Ti₃Mo₃Sb₂ (R32, No. 155) by DFT (r2SCAN) => mean density of states in a window of roughly ±0.2 eV centred on E_F 0.536 states/eV per atom
Mg₇Se₂Te₅ (R3m, No. 160) by PET-MAD-S 1.6 (machine-learned potential) => bulk modulus 38 GPa
CsAgSnCl₆ (P312, No. 149) by SOGGA11 (remark: doubtful) => directional harmonic mean hole mass ⟨1/m_h*⟩⁻¹ 6.998 mₑ
Li₃LaBi₂ (P3̄m1, No. 164) by DFT (LDA) => lowest q = 0 optical phonon frequency ν_opt (minus sign if imaginary) 65.46 cm⁻¹
MgScAlHfN₄ (P2/m, No. 10) by DFT (PBEsol) => E_form -1.5 eV atom⁻¹
In₃Si₂Bi₂ (C2/m, No. 12) by DFT (LDA) => mean density of states in a window of roughly ±0.2 eV centred on E_F 0.364 states/eV per atom
Ir2CuPtAl4 (C222) by PBEsol+SOC => mean density of states in a window of roughly ±0.2 eV centred on E_F 0.320 states/eV per atom
YNi₂Si₂ (I4/mmm, No. 139), -1% (110) biaxial strain by DFT (PBEsol) (remark: without LO-TO splitting) => highest optical phonon frequency at Γ 415 cm⁻¹
Ca₂AuCuP₂ (P6̄m2, No. 187) by SevenNet-0 (machine-learned potential) => arithmetic mean of the Voigt and Reuss shear moduli 22.78 GPa, Young's modulus E in the Hill approximation 62.16 GPa, elastic modulus C11 137.3 GPa, elastic modulus C12 96.13 GPa, elastic modulus C13 43.82 GPa, elastic modulus C33 88.65 GPa
BN (F-43m), -1.2% uniaxial strain along [001] by PET-MAD-S 1.6 (machine-learned potential) => lattice thermal conductivity at 300 K, averaged over x, y and z 891.1 W/m-K, in-plane (⊥ c) lattice thermal conductivity at 300 K 887.4 W/m-K, c-axis κ_lat at 300 K 898.6 W/m-K, average lattice thermal conductivity of the isotopically pure crystal at 300 K 1787 W/m-K; vs experimental value: unstrained BN (cubic, F-43m): thermal conductivity 6 W/(cm K) (polycrystal), thermal conductivity 760 W/(m K) (300 K); unstrained BN (zinc blende, F-43m): thermal conductivity 7.4 W/(cm K) (300 K, highest experimentally achieved)
La2Ag4ZnIn3 (Amm2) by PET-OMAD-S (machine-learned potential) => mean atomic volume 23 A^3/atom
ScAlO₃ (P2₁/m, No. 11), +3% (100) biaxial strain by MACE-MPA-0 (machine-learned potential) => mean atomic volume 13 A^3/atom; vs experimental value: unstrained ScAlO3 (Pnma): volume 9.30 Å³/atom (293 K, diffraction)